| compound | space group | case | functional | remark | result | lab value |
|---|---|---|---|---|---|---|
| HgZn2SeTe2 | C222 | - | PBEsol | - | V/N 25.1 Å³/atom | - |
| TiNb2AlC2 | P63/mmc | - | SOGGA | - | enthalpy of formation -0.73 eV per atom | - |
| TiGeSe | P4/nmm | -0.5% uniaxial strain along [100] | CHGNet 0.3.0 (machine-learned potential) | - | V/N 17.2 Å³/atom | - |
| C20H14N4 | P-1 | at 3 GPa | LDA | - | calculated band-gap energy 1.78 eV | - |
| Fe2PtCoNi4 | P4/mmm | - | HSE06 | - | density of states within about 0.2 eV of the Fermi energy 0.232 states/eV per atom; degree of spin polarisation around E_F -33.84 %; maximum site-projected spin moment 3.530 μB | - |
| Au5PS4Cl2 | Cm | - | MACE-MPA-0 (machine-learned potential) | - | V/N 24.4 Å³/atom | - |
| Lu2Co3NiSi4 | C222 | - | PBEsol | - | enthalpy of formation -0.87 eV per atom | - |
| AcCuTeO6 | P312 | - | SevenNet-l3i5 (machine-learned potential) | - | enthalpy of formation -1.62 eV per atom | - |
| V3Mn2ReCo3Pt3 | P-1 | biaxially strained by -1.5% in the (100) plane | r²SCAN | doubtful | density of states within about 0.4 eV of the Fermi energy 0.700 states/eV per atom; degree of spin polarisation around E_F -35.97 %; maximum site-projected spin moment 3.492 μB; ΔE vs. the undeformed cell 7.387 meV atom⁻¹; mean in-plane stress (negative in compression) -6.078 GPa | - |
| CrSiTe3 | R-3 | - | mBJ | - | maximum site-projected spin moment 2.921 μB | ordered moment 2.8 μB (rhombohedral van der Waals layered, single crystal, for Cr, 2 K, isothermal magnetization) |
| Ti3Nb2C4 | C2/m | -3.6% biaxial strain in the (010) plane, other dimensions held | WC | - | density of states within about 0.2 eV of the Fermi energy 0.351 states/eV per atom | - |
| Sc3CoZn2 | P4/mmm | - | PBEsol | - | enthalpy of formation -0.38 eV per atom | - |
| Al2S3 | I41md | - | BLYP | - | electron band mass 0.46 m_e | - |
| SnV2Te4 | C2/m | - | LDA | - | calculated band-gap energy 0.00 eV | - |
| HfZrTaS6 | - | sheet, -1.2% in-plane biaxial strain | r²SCAN | doubtful | work function 5.30 eV | - |
| HfNb5VN7 | I4mm | - | MACE-MPA-0 (machine-learned potential) | - | VRH shear modulus G 99.10 GPa; E_Hill 267.2 GPa; second-order elastic constant C11 443.2 GPa; second-order elastic constant C12 289.9 GPa; second-order elastic constant C13 186.1 GPa; second-order elastic constant C33 445.6 GPa | - |